DFT results

r2SCAN+SOC gives a neutral Cu vacancy (next to 6 Al and 6 Cu) in Ag2Cu2Al3 in R3m (28-atom cell) a DOS within ~0.4 eV of EF of 0.273 states/eV per atom.
HSE06+D3(BJ) predicts that a sheet of Zr2PS2 in R-3m (2 layers) has a DOS within ~0.2 eV of EF of 0.310 states/eV per atom.
LDA predicts that the (010) surface of CsO3 (cesium ozonide) in P2_1/c (9.0 Å film) (remark: doubtful: the cell's symmetry or starting geometry may have kept it from a lower structure) has a DOS within ~0.2 eV of EF of 0.667 states/eV per atom.
PBEsol+DMFT gives FeSn2 (iron distannide) in Fmmm a largest local d moment surviving at long times in the paramagnet of 1.431 μ_B and a largest unscreened (instantaneous) d-shell local moment of 2.138 μ_B.
r2SCAN predicts that tungsten replacing silver in Ti2Ag in I4/mmm (1 in 9) has a length of lattice vector a of 2.996 Å, a unit-cell edge length c of 11.33 Å, a mean dopant-site bond length (CN = 12) of 2.885 Å and an atomic volume change ΔΩ/Ω0 of -0.720 %.
r2SCAN gives sodium replacing rubidium in RbKCl2 in Fm-3m (1 in 8) a length of lattice vector a of 7.665 Å, a mean dopant-site bond length (CN = 8) of 3.211 Å and an atomic volume change ΔΩ/Ω0 of -1.929 %.
HSE06 gives barium replacing strontium (14-fold site) in Sr3Pd in Cmcm (1 in 18) a substitution energy of 0.0 eV.
HSE06 predicts that aluminum replacing iron in Ba3Fe2SnO9 in P4/mmm (1 in 4) has a DOS within ~0.4 eV of EF of 0.033 states/eV per atom, a spin polarization P close to the Fermi level of 26.68 %, a total magnetic moment per cell of 11 μ_B and a maximum atom-resolved spin moment of 3.926 μ_B.
BEEF-vdW predicts that the (001) surface of Zr2RhNi6 in C2/m (18.0 Å film) has a DOS within ~0.2 eV of EF of 1.104 states/eV per atom.
r2SCAN predicts that Pd3Cu2In in Cmmm has a DOS within ~0.4 eV of EF of 0.273 states/eV per atom.
HSE06 gives Mo4Rh8CoNi3 in Cm (remark: doubtful: it includes the strain energy of another functional's geometry) a ΔEf of -0.2 eV per atom.
r2SCAN+rVV10 predicts that Fe substituting for Mn in Mn3Al10 in P63/mmc (1 in 6) has a DOS within ~0.4 eV of EF of 0.371 states/eV per atom, a spin polarization P close to the Fermi level of -14.14 %, a total magnetic moment per cell of 10.67 μ_B and a maximum atom-resolved spin moment of 2.147 μ_B.
PBEsol+D3 predicts that sulfur replacing bromine in vacancy-ordered double perovskite cesium hexabromotellurate in Fm-3m (1 in 24) has a calculated largest spacing between adjacent energy levels near the Fermi level of 1.464 eV and a calculated HOMO-LUMO energy gap ΔEHL of 0.000 eV. As measured, undoped Cs2TeBr6 (Fm-3m) has an optical gap of 2.2 eV (optical).
HSE06 gives a neutral vacancy on the selenium sublattice in CaLaAsSe in R3m (28-atom cell) (remark: doubtful: the moment doesn't fit the electron count, so bands are partly filled on this k-mesh) a calculated largest spacing between adjacent energy levels near the Fermi level of 0.584 eV, a calculated HOMO-LUMO energy gap ΔEHL of 0.000 eV, a total magnetic moment per cell of 1.25 μ_B and a maximum atom-resolved spin moment of 0.038 μ_B.
PET-OMat-S (machine-learned potential) gives Ti2TaSi6 in C222 a wavenumber of the lowest-lying optical phonon at the Brillouin zone centre (negative if imaginary) of 115.5 1/cm.
r2SCAN gives CoCu2Al4 in Cm a volume of 13 A^3/atom.